Simulation summary

In1 Nb1 Sn1 (Cmcm) by r2SCAN (remark: without LO-TO splitting) => top optical phonon 217 cm⁻¹
CrB2 (R-3m) by r2SCAN => volume 8 Å³ per atom [measured: CrB2 (P6/mmm): volume = 7.82 Å³/atom (diffraction)]
Ca2 La1 Nb1 O6 (R3), +1% (0001) biaxial strain by r2SCAN => lattice constant a 5.829 Å, lattice constant c 14.81 Å, density 4.663 g/cm³, mean distance to the nearest neighbour 2.107 Å, shortest distance from Nb to its first shell of neighbours 1.954 Å, longest distance from Nb to its first shell of neighbours 2.090 Å
ordered AlP0.4As0.6 (C2) by r2SCAN => lowest optical phonon at the zone centre (negative if imaginary) 129.1 cm⁻¹
ordered Sc0.75In0.25N (Pm-3m) by OFR2 => volume 12 Å³ per atom
K2 Pb1 S1 Te1 (P2_1/m), +2.4% shear, axes [100] and [010] by r2SCAN => energy relative to the unstrained cell 0.228 meV/atom, shear stress 0.078 GPa
bct Si (I4/mmm), +1.5% uniaxial strain along [001], other dimensions held by r2SCAN => energy relative to the unstrained cell 2.924 meV/atom, uniaxial stress, positive in tension 2.906 GPa
As1 Bi1 Cs4 Sb4 (Fmm2) by HSE06 => calculated smallest direct gap 0.770 eV, hole mass (harmonic mean over directions) 0.478 m_e
Ge1 In1 Sb1 Se4 (R3m), +4.5% shear, axes [11-20] and [0001] by HSE06 => calculated smallest direct gap 0.264 eV
Fe1 Mn1 Ni1 (Imm2) by RPA@PBEsol (remark: doubtful: it includes the strain energy of another functional's geometry) => energy of formation 0.0 eV per atom
Hf2PdSi2 (Immm), at 1.5 GPa by HSEsol (remark: without LO-TO splitting) => top optical phonon 475 cm⁻¹
Ag2 Au2 In3 Sn5 (Fmm2) by TM => density of states within about 0.4 eV of the Fermi level 0.392 states/eV per atom
L21 MnNi2Ga by HSE12s => net moment 1.5 μB per atom [measured: saturation moment per atom = 1.05 μB]
Cu1 La1 Si1 (P6_3/mmc), uniaxially strained by -1.5% along [11-20] by PET-OMat-S (machine-learned potential) => lowest optical phonon at the zone centre (negative if imaginary) 76.13 cm⁻¹
K1 Na2 O4 V1 (I-42m), external pressure of 2.5 GPa by GLLB-SC => calculated band gap 6.1 eV
As1 C2 Zr3 (P6_3/mmc), keeping the Ti3C2As lattice by r2SCAN+D3(BJ) => density of states within about 0.4 eV of the Fermi level 0.311 states/eV per atom
Nb2 Rh1 V1 (P4/mmm), +1.5% (001) biaxial strain by PBEsol => volume 16 Å³ per atom
rhombohedral lanthanum aluminum oxide (R-3c), uniaxially strained by +1.2% along [1-100] by PBEsol => lowest optical phonon at the zone centre (negative if imaginary) 29.10 cm⁻¹, mean lattice thermal conductivity at 300 K 8.211 W/(m K), lattice thermal conductivity across the c axis at 300 K 7.811 W/(m K), lattice thermal conductivity along the c axis at 300 K 9.009 W/(m K), mean lattice thermal conductivity at 300 K with a single isotope of each element 8.217 W/(m K) [measured: unstrained LaAlO3 (R-3c): thermal conductivity = 0.32 W/(cm K) (single crystal, substrate at superconducting YBCO bolometer operating temperature)]
Cd3 Mg1 S3 Te1 (P3m1) by HISS => volume 27 Å³ per atom
Ag1 Au1 Ta10 (C2/m) by PBEsol => longitudinal speed of sound in a polycrystal 4.177 km/s, transverse speed of sound in a polycrystal 1.953 km/s, elastic Debye temperature 252.4 K
ordered Sn0.5Si2.5N4 (Pm) by HSEsol+SOC => calculated band gap 4.6 eV
Cd1 Mg2 Se4 Zn1 (I-42m) by TASK => hole mass (harmonic mean over directions) 0.503 m_e
LiGaS2 (I-42d) by r2SCAN+D4 => static permittivity 7
ordered Zn0.5Hg0.5S (Pmn2_1) by HISS => hole mass (harmonic mean over directions) 0.361 m_e, energy of mixing from ZnS and HgS in the P42/mnm structure 31.97 meV/atom
Ta2Nb3V (R-3m) by r2SCAN => lowest optical phonon at the zone centre (negative if imaginary) 131.2 cm⁻¹
Al2 As1 In2 N3 (Pm), -1% (001) biaxial strain by PET-MAD-S 1.6 (machine-learned potential) => energy relative to the unstrained cell 2.096 meV/atom, mean in-plane stress, positive in tension -2.235 GPa
F6 Ga1 Lu1 (R-3) by r2SCAN+D3(BJ)-ATM => calculated smallest direct gap 6.803 eV
Ga2 Mg1 S3 Se1 (P1) by r2SCAN+rVV10 => calculated band gap 3.1 eV
hexagonal delafossite ScCuO2, uniaxially strained by -2% along [1-100] by PBEsol => lowest optical phonon at the zone centre (negative if imaginary) 50.56 cm⁻¹, mean electronic relative permittivity 6.144, long-wavelength refractive index (mean over directions) 2.479
Co1 Cu3 (R-3m) by EAM (force field) => elastic constant C44 44.70 GPa, Poisson's ratio (Hill average) 0.324, longitudinal speed of sound in a polycrystal 4.814 km/s, transverse speed of sound in a polycrystal 2.459 km/s, elastic Debye temperature 361.8 K
barium hexafluorostannate (Cmme) by SevenNet-l3i5+D3(BJ) (machine-learned potential) => energy of formation -3.1 eV per atom
Al1 F6 Y1 (Fm-3m) by HSE06 => calculated band gap 9.6 eV